DFT results

Calculations on Bi₂Se₃ (space group P2₁/m) with r2SCAN shifted to the HSE06 gap+SOC yield a zero-frequency electronic refractive index of 4.21, an ε_inf of 17.7, a n(589 nm) of 4.78, a static electronic birefringence of 0.412, a birefringence value (Δn) at λ = 589 nm of 0.282 and a threshold energy for direct absorption of 1 per micrometer of 0.88 eV. When Bi2Se3 (R-3m) is measured, the electronic permittivity is 25.6 (in the basal plane, infrared reflectivity).

With r2SCAN+U shifted to the HSE06 gap, we obtain for Ti₂Mn₂BiSr₃O₁₂ (space group C2/m) a zero-frequency electronic refractive index of 2.62, an ε_inf of 6.89, a static electronic birefringence of 0.492, a birefringence value (Δn) at λ = 589 nm of 0.715, a threshold energy for direct absorption of 1 per micrometer of 1.94 eV and a calculated excess of the optical onset over the energy gap of 0.06 eV.

Calculations on C26H8F2N4S4 (space group P-1) with r2SCAN+rVV10 shifted to the HSE06 gap yield a zero-frequency electronic refractive index of 2.57, an ε_inf of 6.61, a static electronic birefringence of 1.068, a birefringence value (Δn) at λ = 589 nm of 1.297, a threshold energy for direct absorption of 1 per micrometer of 0.84 eV and a calculated excess of the optical onset over the energy gap of 0.05 eV.

With r2SCAN+U shifted to the HSE06 gap, we obtain for PaMnCo₂O₆ (space group P1) a zero-frequency electronic refractive index of 2.19, an ε_inf of 4.78, a n(589 nm) of 2.28, a static electronic birefringence of 0.151, a birefringence value (Δn) at λ = 589 nm of 0.188 and an Abbe coefficient of 15.

With r2SCAN+rVV10 shifted to the HSE06 gap, we obtain for MnBi₂Te₄ (space group C2/m) a zero-frequency electronic refractive index of 4.24, an ε_inf of 17.9, a n(589 nm) of 5.62, a static electronic birefringence of 0.321, a birefringence value (Δn) at λ = 589 nm of 1.339 and a threshold energy for direct absorption of 1 per micrometer of 1.46 eV.

With r2SCAN shifted to the HSE06 gap, we obtain for Pu₂TlF₇ (space group Cmmm) a zero-frequency electronic refractive index of 1.59, an ε_inf of 2.52, a n(589 nm) of 1.61, a static electronic birefringence of 0.018, a birefringence value (Δn) at λ = 589 nm of 0.023 and an Abbe coefficient of 40.

Calculations on Ba6RhAs2Cl3 (space group C2/m) with r2SCAN+rVV10 shifted to the HSE06 gap yield a zero-frequency electronic refractive index of 2.61, an ε_inf of 6.79, a n(589 nm) of 3.74, a static electronic birefringence of 0.112, a birefringence value (Δn) at λ = 589 nm of 0.733 and a threshold energy for direct absorption of 1 per micrometer of 2.05 eV.

Calculations on MgBiCsI₆ (space group P312) with r2SCAN+rVV10 shifted to the HSE06 gap yield a zero-frequency electronic refractive index of 2.09, an ε_inf of 4.36, a n(589 nm) of 2.22, a static electronic birefringence of 0.064, a birefringence value (Δn) at λ = 589 nm of 0.092 and an Abbe coefficient of 10.

With r2SCAN+rVV10 shifted to the HSE06 gap, we obtain for Pb₃Li₂Se₄ (space group C2/m) a zero-frequency electronic refractive index of 3.36, an ε_inf of 11.3, a n(589 nm) of 4.14, a static electronic birefringence of 0.143, a birefringence value (Δn) at λ = 589 nm of 0.344 and a threshold energy for direct absorption of 1 per micrometer of 1.64 eV.

With r2SCAN+U shifted to the HSE06 gap, we obtain for MoMgF₅ (space group C2/c) a zero-frequency electronic refractive index of 1.53, an ε_inf of 2.34, a n(589 nm) of 1.54, a static electronic birefringence of 0.023, a birefringence value (Δn) at λ = 589 nm of 0.023 and an Abbe coefficient of 55.

With r2SCAN+U+rVV10 shifted to the HSE06 gap, we obtain for MoMgKCl₆ (space group P3̄1c) a zero-frequency electronic refractive index of 1.76, an ε_inf of 3.09, a n(589 nm) of 1.79, a static electronic birefringence of 0.023, a birefringence value (Δn) at λ = 589 nm of 0.028 and an Abbe coefficient of 30.

Calculations on In₂CuNaSe₄ (space group I4̄) with r2SCAN+rVV10 shifted to the HSE06 gap yield a zero-frequency electronic refractive index of 2.60, an ε_inf of 6.78, a n(589 nm) of 2.86, a static electronic birefringence of 0.052, a birefringence value (Δn) at λ = 589 nm of 0.162 and a threshold energy for direct absorption of 1 per micrometer of 1.42 eV.

Calculations on C16H19CrS2 (space group P-1) with r2SCAN+rVV10 shifted to the HSE06 gap yield a zero-frequency electronic refractive index of 1.88, an ε_inf of 3.52, a n(589 nm) of 1.94, a static electronic birefringence of 0.198, a birefringence value (Δn) at λ = 589 nm of 0.224 and an Abbe coefficient of 16.

Calculations on FeNaGe₂O₆ (space group C2/c) with r2SCAN+U shifted to the HSE06 gap yield a zero-frequency electronic refractive index of 1.84, an ε_inf of 3.37, a n(589 nm) of 1.88, a static electronic birefringence of 0.061, a birefringence value (Δn) at λ = 589 nm of 0.071 and an Abbe coefficient of 27.

With r2SCAN shifted to the HSE06 gap, we obtain for PbSrCs₂F₆ (space group Fm3̄m) a zero-frequency electronic refractive index of 1.57, an ε_inf of 2.46, a n(589 nm) of 1.58, an Abbe coefficient of 49, a threshold energy for direct absorption of 1 per micrometer of 6.42 eV and a calculated excess of the optical onset over the energy gap of 0.28 eV.

With r2SCAN shifted to the HSE06 gap, we obtain for LaCsP₄O₁₂ (space group P2₁) a zero-frequency electronic refractive index of 1.56, an ε_inf of 2.44, a n(589 nm) of 1.57, a static electronic birefringence of 0.009, a birefringence value (Δn) at λ = 589 nm of 0.010 and an Abbe coefficient of 73.

Calculations on Ce₃LiK₃S₈ (space group R3̄m) with r2SCAN+rVV10 shifted to the HSE06 gap yield a zero-frequency electronic refractive index of 2.33, an ε_inf of 5.44, a n(589 nm) of 2.91, a static electronic birefringence of 0.290, a birefringence value (Δn) at λ = 589 nm of 0.767 and a threshold energy for direct absorption of 1 per micrometer of 2.06 eV.

Calculations on C₁₀H₁₀O₆ (space group P1̄) with r2SCAN+rVV10 shifted to the HSE06 gap yield a zero-frequency electronic refractive index of 1.72, an ε_inf of 2.96, a n(589 nm) of 1.75, a static electronic birefringence of 0.345, a birefringence value (Δn) at λ = 589 nm of 0.376 and an Abbe coefficient of 28.

Calculations on ZnBa₂TeO₆ (space group Fm3̄m) with r2SCAN shifted to the HSE06 gap yield a zero-frequency electronic refractive index of 2.00, an ε_inf of 4.01, a n(589 nm) of 2.05, a threshold energy for direct absorption of 1 per micrometer of 3.17 eV, a calculated excess of the optical onset over the energy gap of 0.55 eV and a threshold energy for direct absorption of 10 per micrometer of 5.05 eV.

Calculations on Ba7H12Cl2 (space group P-6) with r2SCAN shifted to the HSE06 gap yield a zero-frequency electronic refractive index of 1.89, an ε_inf of 3.59, a n(589 nm) of 1.95, a static electronic birefringence of 0.023, a birefringence value (Δn) at λ = 589 nm of 0.030 and an Abbe coefficient of 22.

Calculations on CdBi₄Se₇ (space group P3̄m1) with r2SCAN+rVV10 shifted to the HSE06 gap yield a zero-frequency electronic refractive index of 3.88, an ε_inf of 15.1, a n(589 nm) of 5.27, a static electronic birefringence of 0.153, a birefringence value (Δn) at λ = 589 nm of 0.475 and a threshold energy for direct absorption of 1 per micrometer of 1.34 eV.

With r2SCAN shifted to the HSE06 gap, we obtain for MnNa₂S₃ (space group C2/m) a zero-frequency electronic refractive index of 2.99, an ε_inf of 8.95, a n(589 nm) of 2.88, a static electronic birefringence of 0.473, a birefringence value (Δn) at λ = 589 nm of 0.460 and a threshold energy for direct absorption of 1 per micrometer of 1.62 eV.

Calculations on MoCaF₆ (space group R3̄) with r2SCAN+U shifted to the HSE06 gap yield a zero-frequency electronic refractive index of 1.51, an ε_inf of 2.27, a n(589 nm) of 1.53, a static electronic birefringence of 0.013, a birefringence value (Δn) at λ = 589 nm of 0.018 and a threshold energy for direct absorption of 1 per micrometer of 2.40 eV.

Calculations on CuBiFr₂Br₆ (space group Fm3̄m) with r2SCAN shifted to the HSE06 gap+SOC yield a zero-frequency electronic refractive index of 2.40, an ε_inf of 5.78, a n(589 nm) of 3.04, a threshold energy for direct absorption of 1 per micrometer of 2.19 eV, a calculated excess of the optical onset over the energy gap of 0.70 eV and a threshold energy for direct absorption of 10 per micrometer of 2.40 eV.

Calculations on scheelite-type ReNaO₄ with r2SCAN shifted to the HSE06 gap yield a zero-frequency electronic refractive index of 1.94, an ε_inf of 3.77, a n(589 nm) of 1.99, a static electronic birefringence of 0.008, a birefringence value (Δn) at λ = 589 nm of 0.007 and an Abbe coefficient of 28.

Calculations on TlMnGaF6 (space group P312) with r2SCAN+U shifted to the HSE06 gap yield a zero-frequency electronic refractive index of 1.53, an ε_inf of 2.34, a n(589 nm) of 1.54, a static electronic birefringence of 0.002, a birefringence value (Δn) at λ = 589 nm of 0.003 and an Abbe coefficient of 48.

With r2SCAN+rVV10 shifted to the HSE06 gap, we obtain for RhGeTe₃ (space group R3̄) a zero-frequency electronic refractive index of 3.97, an ε_inf of 15.7, a n(589 nm) of 4.30, a static electronic birefringence of 0.545, a birefringence value (Δn) at λ = 589 nm of 1.145 and a threshold energy for direct absorption of 1 per micrometer of 1.23 eV.

With r2SCAN+rVV10 shifted to the HSE06 gap, we obtain for Cd₂SrK₂S₄ (space group C2/m) a zero-frequency electronic refractive index of 2.09, an ε_inf of 4.35, a n(589 nm) of 2.19, a static electronic birefringence of 0.044, a birefringence value (Δn) at λ = 589 nm of 0.044 and a threshold energy for direct absorption of 1 per micrometer of 2.85 eV.

Calculations on AgYCaTeSe₂ (space group Cmcm) with r2SCAN+rVV10 shifted to the HSE06 gap yield a zero-frequency electronic refractive index of 2.70, an ε_inf of 7.28, a n(589 nm) of 2.97, a static electronic birefringence of 0.011, a birefringence value (Δn) at λ = 589 nm of 0.056 and a threshold energy for direct absorption of 1 per micrometer of 2.52 eV.

Calculations on C₁₇H₁₈N₂O₃ (space group P1̄) with r2SCAN+rVV10 shifted to the HSE06 gap yield a zero-frequency electronic refractive index of 1.83, an ε_inf of 3.36, a n(589 nm) of 1.93, a static electronic birefringence of 0.474, a birefringence value (Δn) at λ = 589 nm of 0.625 and an Abbe coefficient of 9.8.

Calculations on V₂Cs₄Se₇ (space group C2/m) with r2SCAN+rVV10 shifted to the HSE06 gap yield a zero-frequency electronic refractive index of 2.50, an ε_inf of 6.23, a n(589 nm) of 2.31, a static electronic birefringence of 0.224, a birefringence value (Δn) at λ = 589 nm of 1.458 and a threshold energy for direct absorption of 1 per micrometer of 1.50 eV.

Calculations on PtCeCl₆ (space group C2/m) with r2SCAN+rVV10 shifted to the HSE06 gap yield a zero-frequency electronic refractive index of 2.16, an ε_inf of 4.67, a n(589 nm) of 2.54, a static electronic birefringence of 0.369, a birefringence value (Δn) at λ = 589 nm of 0.807 and a threshold energy for direct absorption of 1 per micrometer of 2.05 eV.